DFT results

crystal	space group	case	method	volume [Å³ per atom]	lab value
GeSi5	P2/m	-	DFT-PBEsol	20.5	-
SnSb2O6	R3, rhombohedral	-	DFT-PBE	16.4	-
β-brass (CuZn)	Pm-3m	-	SevenNet-l3i5 (machine-learned potential)	13.0	volume 12.77 Å³/atom (diffraction)
Hf2ZrTiO8	P2/m, monoclinic	+1.5% [001] uniaxial strain	SevenNet-0+D3(BJ) (machine-learned potential)	12.2	-
GdRh3B	Pm-3m, cubic	-2.4% [001] uniaxial strain	DFT-PBEsol	14.3	unstrained GdRh3B (Pm-3m): volume 14.64 Å³/atom (diffraction)
Cd2HgTe3	I-4m2, tetragonal	-	DFT-PBE	35.9	-
HfZr2O6	I4/mmm	at 1.5 GPa	PET-OMAD-S (machine-learned potential)	10.7	-
Cu3CSe	Amm2	-1.6% uniaxial strain along [010]	PET-MAD-S 1.6 (machine-learned potential)	12.6	-
GeSi3C3Sn	P3m1	at 3 GPa	DFT (LDA)	13.4	-
AlBN2	P-3m1, trigonal	-	PBE+D3(BJ)	12.2	-
cotunnite-type BaCl2	-	-	DFT-PBEsol	28.5	volume 29.24 Å³/atom (diffraction)
rock-salt CaTe	-	-	PET-OMat-S (machine-learned potential)	32.8	volume 31.93 Å³/atom (diffraction)
PtPb2	I4/mcm, tetragonal	-	MACE-MPA-0 (machine-learned potential)	24.5	-
MoMn6Co	P-6m2, hexagonal	-	MACE-MPA-0 (machine-learned potential)	11.5	-
MnFe2Pt3	P4/mmm, tetragonal	-	DFT-PBE	14.3	-
Ga2AlAs3	P3m1, trigonal	-	PET-OMAD-S+D3(BJ) (machine-learned potential)	22.1	-
InGaZnO4	R3m, rhombohedral	+0.8% [11-20] uniaxial strain	DFT-PBE	12.2	-
SbBN2	P-6m2	-	optB86b-vdW	12.2	-
Nb3GeO8	P4/mmm, tetragonal	-	DFT-r2SCAN	10.4	-
nevskite (BiSe)	-	ε_biax = -0.8% in the (0001) plane	SevenNet-l3i5+D3(BJ) (machine-learned potential)	29.0	unstrained BiSe (Fm-3m): volume 26.87 Å³/atom (diffraction)
Hf2Zr2N3	R3m, rhombohedral	-	DFT (LDA)	13.0	-
ordered Ga0.5Al0.5P	P-4m2, tetragonal	+1.6% [100] uniaxial strain	SevenNet-0 (machine-learned potential)	21.0	-
ScPb2TaO6	Pmm2	+1% biaxial strain in the (001) plane	MACE-MPA-0 (machine-learned potential)	14.3	-
ordered ZnSe0.5Te0.5	P3m1, trigonal	-	DFT-r2SCAN	25.6	-
rock-salt InSb	-	-	DFT-PBEsol	27.5	InSb (F-43m): volume 34.12 Å³/atom (diffraction)
TiSi3C4	P-4m2, tetragonal	+1.2% [001] uniaxial strain	GFN1-xTB (tight binding)	11.4	-
rock-salt HfN	Fm-3m	-	DFT-PBE	11.5	volume 11.53 Å³/atom (diffraction)
Mo2RuCo	P3m1, trigonal	-	DFT-PBEsol	13.7	-
Y3TiO6	P-62m, hexagonal	ε_biax = +1% in the (0001) plane	DFT-PBEsol	17.0	-
zinc-blende GaSb	F-43m	-	MS2	28.5	-
Cu2MnGaSe4	I-4, tetragonal	-	DFT-PBEsol	21.3	-
CoZn3	P42/mnm	-	DFT-PBE	15.6	-